BaEuCu₂P₂ (P3̄m1, No. 164) by DFT-r2SCAN → calculated band gap 0.0 eV
CaCl$_{9}$Ge$_{2}$Rb$_{3}$ (P-3m1) by r2SCAN+rVV10 → calculated band gap 2.7 eV
F$_{6}$SnSr (R-3m) by DFT-HSE06 → calculated band gap 7.3 eV
CdCl$_{6}$PbRb$_{2}$ (Fm-3m) by DFT-HSE06 → calculated band gap 3.5 eV
Sc2Ni3Si5 (Ibam) by DFT-r2SCAN → calculated band gap 0.0 eV
GaAl3N4 (Pmn21) by DFT-HSE06 → calculated band gap 5.0 eV [observed: GaAl3N4 (alloy, P63mc): band gap 5.2 eV (film, doped, 295 K, photoluminescence)]
InN$_{3}$Sc$_{4}$ (P6$_{3}$/mmc) by DFT-HSE06 → calculated band gap 0.0 eV
AcIBrF (R3m) by DFT-HSE06 → calculated band gap 4.5 eV